Crystal & Space group & System & Theory & Remark & Result & observed \\
\hline
Si$_{8}$C$_{7}$Ge & Pm & +0.75% uniaxial strain along [001] & PBE & - & unit cell dimension a 7.643 angstrom; cell length b 3.146 angstrom; c 7.726 angstrom; ρ 3.414 g/cm³; average nearest-neighbor distance ⟨d$_{NN}$⟩ 1.926 angstrom; min. C–1NN distance 1.872 angstrom & - \\
gallium(II) sulfide (GaS) & - & atomically thin sheet & PBEsol & - & lowest zone-centre optic mode frequency (negative when imaginary) 67.12 cm^-1 & - \\
AlGa$_{2}$N$_{3}$ & P3m1 & - & LDA & - & calculated energy gap 2.5 eV & AlGa2N3 (alloy, P63mc): band gap = 4.09 eV (film, photoluminescence peak) \\
WHfO$_{5}$ & I4mm & - & PBE & doubtful & orientationally averaged effective hole mass (harmonic average) 1.631 mₑ & - \\
nitratine (NaNO3) & R-3c & - & RPBE & - & average volume per atom 14 Å^3/atom & volume = 12.48 Å³/atom (293 K, diffraction) \\
PbZrO3 & Amm2 & -1.6% uniaxial strain along [100] & PET-OMAD-S+D3(BJ) (machine-learned potential) & - & strain energy 2.328 meV per atom; stress along the uniaxial loading direction (positive for tension) -3.291 GPa & - \\
GeCoSi & F-43m & - & PBEsol & - & average volume per atom 13 Å^3/atom & - \\
GaInO$_{3}$ & Cm & +2.25% shear strain between [010] and [100] & PBE & doubtful & orientationally averaged effective hole mass (harmonic average) 2.671 mₑ & - \\
Zn$_{2}$CoO$_{3}$ & Cm & - & rigid-ion Morse (force field) & - & compression modulus 140 GPa & - \\
vanadium dioxide (VO$_{2}$) & Fm-3m & - & PBEsol & doubtful: it includes the strain energy of another functional's geometry & E$_{f}$ -2.2 eV/atom & V2O4 (α, P21/c): formation enthalpy = -341.1 kcal/mol (298 K) \\
B3 magnesia & - & - & PBEsol & - & calculated minimum direct energy gap 3.515 eV & MgO (Fm-3m): band gap = 7.77 eV (reflectance) \\
pyrite-type RuS2 & Pa-3 & - & GLLB-SC & - & calculated energy gap 1.8 eV & band gap = 1.3 eV (indirect) \\
Si$_{2}$CGe & P3m1 & -2.25% uniaxial strain along [0001], other dimensions held & GFN1-xTB (tight binding) & - & density of states N(E) averaged over approximately E$_{F}$ ± 0.4 eV 0.091 states/eV per atom; strain energy 7.102 meV per atom; stress along the uniaxial loading direction (positive for tension) -6.332 GPa & - \\
PbScSe$_{2}$I & I-4m2 & - & LDA & - & E$_{f}$ -1.0 eV/atom & - \\
ScKO$_{2}$ & R-3m & -3% uniaxial strain along [1-100] & mBJ & - & calculated energy gap 5.2 eV & - \\
Al$_{5}$Cu$_{2}$NiCo$_{2}$ & P4mm & +1.5% biaxial strain in the (001) plane & SevenNet-l3i5 (machine-learned potential) & - & average volume per atom 13 Å^3/atom & - \\